With HSE06 hybrid DFT, we obtain for Zn<sub>5</sub>S<sub>4</sub>Te [I-4m2] (biaxially strained by +1.5% in the (001) plane) a computed band gap of 2.26 eV.
Calculations on demicheleite-(Cl) (bismuth sulfide chloride) (biaxially strained by +1% in the (001) plane) with PBE0@PBE yield a computed band gap of 3.13 eV. In the lab, unstrained BiSCl (Pnma) shows a band gap of 1.9 eV (powder).
Calculations on WMoO6 [Pm] with PBE0@PBE yield a computed band gap of 3.64 eV.
Calculations on LaYO3 [P3m1] (-0.75% uniaxial strain along [1-100]) with PBE0 (remark: doubtful: the k-points may have missed a band edge, or a crossing of bands) yield a computed band gap of 6.32 eV.
Calculations on SnSiS<sub>2</sub>Se<sub>2</sub> [C2] with HSE06@PBE yield a computed band gap of 2.56 eV.
With r2SCAN+SOC, we obtain for RbGaCuAs<sub>2</sub> [P-4m2] a computed band gap of 0.00 eV.
With HSE06 hybrid DFT, we obtain for LiBaP [P-62m] (biaxially strained by +0.8% in the (0001) plane) a computed band gap of 1.38 eV.
With r2SCAN+rVV10, we obtain for molybdenum sulfoselenide [C2/m] (under biaxial strain of +2% in the (100) plane, other dimensions fixed) a computed band gap of 0.75 eV. In the lab, MoSeS (P3m1) shows an optical gap of 1.68 eV (film, 1 layer, photoluminescence).